formula & space group & case & theory & remark & result & measured \\
\hline
trigonal Ti$_{2}$HfS$_{6}$ & No. 162 & in the unit cell of HfNb$_{2}$S$_{6}$ & HSE06+D3(BJ) & without LO-TO splitting & top optical phonon 400 cm-1 & - \\
cubic ZnRhIrSi & No. 216 & - & PBEsol & - & density of states within about 0.2 eV of the Fermi level 0.465 states/eV per atom; mean Fermi velocity 3.972 10⁵ m/s; shear modulus (Hill average) 59.36 GPa; Young's modulus (Hill average) 165.1 GPa; elastic constant C11 303.1 GPa; elastic constant C12 225.7 GPa & - \\
cubic BAs & - & - & M06-SX & - & calculated band gap 1.85 eV & band gap 1.82 eV (cubic (zinc blende), single crystal, 300 K, UV-visible absorption) \\
3R-MoSSe & R3m & +1.5% biaxial strain in the (0001) plane & PBEsol on HSE06 bands+SOC & - & electron mobility at 300 K (normal to the strained plane) 0.217 cm²/(V s); hole mobility at 300 K (mean over directions) 244.3 cm²/(V s); hole mobility at 300 K (in the strained plane, on average) 314.4 cm²/(V s); hole mobility at 300 K (normal to the strained plane) 104.0 cm²/(V s) & - \\
triclinic PbZrCdO$_{5}$ & No. 2 & - & PBEsol & doubtful & mean electronic relative permittivity 6.051; long-wavelength refractive index (mean over directions) 2.460 & - \\
In2SnGeS4 & P2/m & - & HSE06 & - & elastic Debye temperature 257.0 K & - \\
hexagonal BeKSb & No. 187 & - & PBEsol & - & calculated band gap 0.63 eV & - \\
Mo2Al3 & Fdd2 & - & PBEsol & - & phonon-limited resistivity at 300 K 92.4 μΩ cm & - \\